Simulation summary

L12 Fe3Ni (space group Pm-3m) | DFT (PBE) (remark: doubtful) | average volume per atom: 11.7 Å3/atom
Pb4S2TeSe (space group Pm) | r²SCAN+rVV10 | average volume per atom: 29.6 Å3/atom
LiH (space group Fm-3m), +1% uniaxial strain along [111] | DFT (PBE) | average volume per atom: 8.1 Å3/atom; vs experimental value: unstrained LiH (Fm-3m): volume = 8.45 Å³/atom (diffraction)
AlAs | r2SCAN meta-GGA | average volume per atom: 22.9 Å3/atom; vs experimental value: volume = 22.67 Å³/atom (diffraction)
Ba2In2O5 (space group Ima2) | MACE-MPA-0+D3(BJ) (machine-learned potential) | average volume per atom: 17.4 Å3/atom; vs experimental value: volume = 16.97 Å³/atom (diffraction)
orthorhombic TiNiSi (space group Pnma), +1% (001) biaxial strain | CHGNet 0.3.0 (machine-learned potential) | average volume per atom: 13.3 Å3/atom; vs experimental value: unstrained TiNiSi (Pnma): volume = 13.19 Å³/atom (diffraction)
PtTe (space group R-3m), +2% (0001) biaxial strain | PBE+D3(BJ) | average volume per atom: 22.5 Å3/atom; vs experimental value: unstrained PtTe (R-3m): volume = 22.65 Å³/atom (diffraction)
LaLuAl2O6 (space group I-42m) | DFT (PBEsol) | average volume per atom: 10.4 Å3/atom
Na4Br3Cl (space group Pm-3m), -1% (001) biaxial strain | DFT (PBEsol) | average volume per atom: 24.5 Å3/atom
covellite CuS (space group P6_3/mmc), uniaxial [0001] strain of +1.2% | r²SCAN+D3(BJ) | average volume per atom: 16.6 Å3/atom; vs experimental value: unstrained CuS (P63/mmc): volume = 16.82 Å³/atom (55 K, diffraction)
La2MnFeO6 (space group P4/mmm), at 5 GPa | MACE-MPA-0 (machine-learned potential) | average volume per atom: 12.0 Å3/atom
ZrTiN2 (space group P4/mmm) | MS2 | average volume per atom: 10.9 Å3/atom
BaCoCu9Si4 (space group C2/m) | DFT (PBE) | average volume per atom: 14.6 Å3/atom
C (space group Ia-3) | DFT (PBE) | average volume per atom: 5.6 Å3/atom; vs experimental value: C (Fd-3m): volume = 5.67 Å³/atom (283 K, diffraction)
TiNb4C2N3 (space group R-3m), at 5 GPa | DFT (PBE) | average volume per atom: 10.6 Å3/atom
Sr2ZrHfO6 (space group Fm-3m) | r2SCAN meta-GGA | average volume per atom: 14.1 Å3/atom
WMoSe4 (space group P-6m2), +1.5% (0001) biaxial strain | GFN1-xTB (tight binding) | average volume per atom: 19.9 Å3/atom
antiperovskite Sc3BIn (space group Pm-3m) | PET-OMAD-S (machine-learned potential) | average volume per atom: 19.9 Å3/atom; vs experimental value: volume = 18.96 Å³/atom (diffraction)
AuCu2 (space group I4/mmm), -1% uniaxial strain along [110] | PET-MAD-S 1.6 (machine-learned potential) | average volume per atom: 13.5 Å3/atom
24R-SiC (space group R3m), -0.75% uniaxial strain along [11-20] | Vashishta (force field) | average volume per atom: 10.3 Å3/atom; vs experimental value: unstrained SiC (24-layer polytype, R3m): volume = 10.37 Å³/atom (diffraction)
TiN, +0.75% (001) biaxial strain | DFT (PBEsol) | average volume per atom: 9.4 Å3/atom; vs experimental value: unstrained TiN (Fm-3m): volume = 9.51 Å³/atom (diffraction)
3R-MoSSe (space group R3m), at 3 GPa | GFN1-xTB (tight binding) (remark: doubtful: it relaxed to a cell whose proportions differ from the given one's by over 8%) | average volume per atom: 17.7 Å3/atom
antiperovskite ZnCNi3 | DFT-LDA | average volume per atom: 10.0 Å3/atom
Ga5NP3As (space group Cm) | PET-OMat-S (machine-learned potential) | average volume per atom: 19.3 Å3/atom
Pb2SSe (space group R-3m) | DFT (PBE) | average volume per atom: 28.5 Å3/atom
In3AlAs4 (space group R3m), -0.8% (0001) biaxial strain | PBE+D3(BJ) | average volume per atom: 27.0 Å3/atom
Mg4SeTe3 (space group P-4m2) | DFT (PBEsol) | average volume per atom: 31.4 Å3/atom
GeSi2C2 (space group R3m), at 3 GPa | DFT-LDA | average volume per atom: 11.8 Å3/atom
Fe7Ru (space group P-6m2), at 8 GPa | r2SCAN meta-GGA (remark: doubtful) | average volume per atom: 10.1 Å3/atom
PrFe6Ge6 (space group Cmcm) | DFT (PBE) | average volume per atom: 14.6 Å3/atom
In2NP (space group Cm) | DFT (PBEsol) | average volume per atom: 20.0 Å3/atom
1T-HfSe2 (space group P-3m1) | DFT-LDA | average volume per atom: 23.1 Å3/atom